Task: estimate the GFN1-xTB (tight binding) result for P_Si (site 5 of 13) in GeSi13 in R3m (1 out of 39).
Answer: calculated largest spacing between adjacent energy levels near the Fermi level 0.442 eV and calculated energy gap between occupied and unoccupied states 0.000 eV

Task: estimate the GGA-PBEsol result for a (101)-oriented dihafnium silicide surface in I4/mcm (thickness t = 14.0 Å).
Answer: vacuum work function 3.54 eV

Q: What does GGA-PBEsol give for a (001)-oriented AlCuCo2 surface in C2/c (thickness t = 6.2 Å)?
A: The mean NN distance is 2.412 angstrom, the z_max − z_min of the slab's atomic positions is 4.601 angstrom and the smallest interatomic separation is 2.342 angstrom.

Experimentally, bulk Cu0.75Ni0.25 (alloy, Fm-3m) has a band gap of 0 eV (metallic, no gap).
Q: What does GGA-PBEsol give for the (110) surface of NiCu3 in Pmmm (8.3 Å film)?
A: The calculated band gap is 0.00 eV.

Task: estimate the GGA-PBEsol result for V_In^× (site 3 of 3) in SnIn3Au2 in R3m (relative to the pure elements, supercell of 24 atoms).
Answer: formation energy E_f 0.93 eV

Q: What does DFT-LDA give for InLaSr2 in Fm-3m?
A: The electronic density of states near the Fermi level (within about 0.4 eV) is 1.629 states/eV per atom.

Q: What does WC give for V_N^× in willemite-II trisilicon tetranitride (supercell size: 28 atoms)?
A: The cell spin magnetic moment is 1 μB and the highest spin moment of any atom is 0.099 μB.

Experimentally, In2O3 (Ia-3) has an ionisation energy of 8.15 eV.
Q: What does MS2 give for a (0001)-oriented corundum-type diindium trioxide surface in R-3c (thickness t = 9.7 Å)?
A: The ionisation energy is 6.60 eV.

Task: estimate the DFT-LDA result for a (001)-oriented hafnium germanate surface in I41/a (thickness t = 10.6 Å).
Answer: electron affinity 4.32 eV

Task: estimate the GGA-PBE result for Ti_Hf^× in Ti2HfN3 in P-3m1 (supercell size: 24 atoms).
Answer: electronic density of states near the Fermi level (within about 0.4 eV) 0.402 states/eV per atom

Q: What does GGA-PBEsol give for a neutral Si vacancy (site 3 of 4) in ZrTiSi4 in Amm2 (30-atom cell)?
A: The electronic density of states near the Fermi level (within about 0.4 eV) is 0.302 states/eV per atom.

Task: estimate the PBE+D3(BJ) result for Ca3AsPO8 in R3m (remark: doubtful: the cell and its end members may not have kept one structure).
Answer: ΔE_mix vs. R-3m Ca3P2O8 and R-3m Ca3As2O8 11.63 meV/atom

Task: estimate the r²SCAN+rVV10 result for Al5Ni2PtRu2 in P4/mmm.
Answer: electronic density of states near the Fermi level (within about 0.2 eV) 0.393 states/eV per atom

Task: estimate the GGA-PBEsol result for Si2GeO6 in C222 (remark: doubtful: the cell and its end members may not have kept one structure).
Answer: ΔE_mix vs. P6222 SiO2 and P6222 GeO2 4.004 meV/atom

Q: What does PBE+D4 give for a neutral In vacancy in KInTe2 in I4/mcm (32-atom cell, from the pure elements) (remark: doubtful: it includes the strain energy of another functional's geometry)?
A: The formation energy E_f is 3.59 eV.

Q: What does LDA+SOC give for a two-dimensional crystal of SnHfTe3S in Pm (2 layers thick)?
A: The calculated band gap is 0.00 eV.

Q: What does PBE+D3(BJ) give for a sheet of CuScAsCl in R3m (1 layer)?
A: The mean NN distance is 2.476 angstrom, the out-of-plane distance between the outermost atoms is 4.021 angstrom and the unit-cell parameter a is 3.805 angstrom.

Q: What does r²SCAN give for a (110)-oriented NiFeMn surface in Pmmm (thickness t = 6.0 Å) (remark: doubtful: it includes the strain energy of another functional's geometry)?
A: The E_surf is 1.91 J/m².

Task: estimate the PET-OMat-S (machine-learned potential) result for the (001) surface of KNaTe in Pnma (18.8 Å film).
Answer: E_surf 0.26 J/m²

Measurements on LaRbS2 (R-3m) find a band gap of 3.84 eV (doped, band edge in photoluminescence excitation).
Task: estimate the PBE0 result for V_Rb^× in LaRbS2 in R-3m (supercell size: 28 atoms).
Answer: calculated largest spacing between adjacent energy levels near the Fermi level 3.498 eV, cell spin magnetic moment 1 μB and highest spin moment of any atom 0.087 μB

Task: estimate the GGA-PBEsol result for a (11-20)-oriented VTaC surface in P3m1 (thickness t = 7.5 Å).
Answer: mean NN distance 2.022 angstrom, z_max − z_min of the slab's atomic positions 5.919 angstrom and smallest interatomic separation 1.945 angstrom

Task: estimate the GGA-PBEsol result for the (010) surface of PtPd5Si3 in Amm2 (22.2 Å film).
Answer: E_surf 1.73 J/m²

Task: estimate the MACE-MPA-0 (machine-learned potential) result for Pb2LaNbS3O3 in Pmm2.
Answer: enthalpy of formation -1.63 eV atom⁻¹

Q: What does r²SCAN give for NiMo in P4/nmm?
A: The electronic density of states near the Fermi level (within about 0.2 eV) is 1.208 states/eV per atom and the average v_F is 2.191 10⁵ m/s.